Calculated properties

1. HfTiN2 (R-3m): DFT-r2SCAN atomic volume 10.6 Å³/atom
2. C4N5S3 (P-1, No. 2): r2SCAN+rVV10 atomic volume 13.6 Å³/atom; vs measured: volume 14.26 Å³/atom (293 K, diffraction)
3. SeO (Fmm2, No. 42): r2SCAN+rVV10 atomic volume 15.9 Å³/atom
4. CaTi2O5 (P4_2/mnm, No. 136), spin-paired calculation: DFT-r2SCAN atomic volume 11.5 Å³/atom